Calculated properties

Q: What does PBEsol give for CrFeCoGa (space group F$\bar{4}$3m, #216) (constrained to the CrFeCoSi lattice) (remark: doubtful; without LO-TO splitting)?
A: The maximum zone-center phonon frequency (no LO-TO splitting) is 328 cm^-1.

Task: estimate the PBEsol+SOC result for LaLuFe$_{2}$O$_{6}$ (space group R32, #155).
Answer: computed electronic band gap 0.00 eV

Task: estimate the PBEsol result for Cu$_{2}$InGaTe$_{4}$ (space group I$\bar{4}$, #82).
Answer: lowest Γ-point phonon frequency excluding acoustic modes (imaginary reported as negative) 30.74 cm^-1

Task: estimate the SevenNet-l3i5 (machine-learned potential) result for Sc4As3Se (space group Pm-3m).
Answer: volume per atom 20.8 Å3/atom

Q: What does r2SCAN+rVV10 give for CaInGa$_{2}$ (space group Cmcm, #63)?
A: The volume per atom is 22.0 Å3/atom.

Task: estimate the DD-PBE0 result for AgInC$_{4}$P$_{2}$N$_{2}$ (space group Cmm2, #35).
Answer: computed electronic band gap 6.04 eV

Experiment gives unstrained Sb2S3 (Pnma) a volume of 24.33 Å³/atom (225 K, diffraction).
Q: What does PET-MAD-S 1.6+D3(BJ) (machine-learned potential) give for stibnite Sb$_{2}$S$_{3}$ (+2% uniaxial deformation along [001])?
A: The volume per atom is 24.8 Å3/atom.

Q: What does PET-OMat-S (machine-learned potential) give for TiIrMgAl (space group F$\bar{4}$3m, #216)?
A: The volume per atom is 15.3 Å3/atom.